Calculated properties

1. Ba3CaSi8 (R32): DFT-r2SCAN theoretical least direct gap 0.13 eV
2. LiSrN (P4_2/mmc, no. 131): DFT-HSE06 theoretical least direct gap 1.76 eV
3. zircon-type LuVO4 (I41/amd): HSE06+D3 theoretical least direct gap 4.61 eV, density 6.40 g/cm³, energy above competing phases -191 meV/atom [lab value: band gap 3.76 eV (optical absorption), density 6.23 g/cm³ (zircon type)]
4. lanthanum zirconate (Fd-3m, no. 227): DFT-HSE06 theoretical least direct gap 5.60 eV, theoretical band gap with spin-orbit coupling 5.58 eV
5. Si2Se (Cmcm, no. 63): r²SCAN+D4 theoretical least direct gap 0.08 eV
6. LaGeBO5 (P31): DFT-HSE06 theoretical least direct gap 6.15 eV, theoretical band gap with spin-orbit coupling 6.13 eV, density 5.16 g/cm³, energy above competing phases -12 meV/atom
7. dicesium trisulfide (Cmc2_1, no. 36): DFT-HSE06 theoretical least direct gap 2.48 eV, theoretical band gap with spin-orbit coupling 2.42 eV
8. antifluorite lithium sulfide (Fm-3m, no. 225): DFT-HSE06 theoretical least direct gap 5.39 eV
9. Mg(BrO3)2·H2O (P2_1/c, no. 14): r²SCAN0 theoretical least direct gap 7.19 eV, density 2.99 g/cm³, energy above competing phases 186 meV/atom
10. pyrite-type CdSe2: r²SCAN+rVV10 theoretical least direct gap 1.23 eV
11. CsAg3Se2 (C2/m): DFT-HSE06 theoretical least direct gap 0.97 eV
12. CaCdO2 (R-3m, no. 166): DFT-HSE06 theoretical least direct gap 3.92 eV, density 5.75 g/cm³, energy above competing phases 2 meV/atom [lab value: Cd0.5Ca0.5O (alloy, Fm-3m): optical gap 2.83 eV]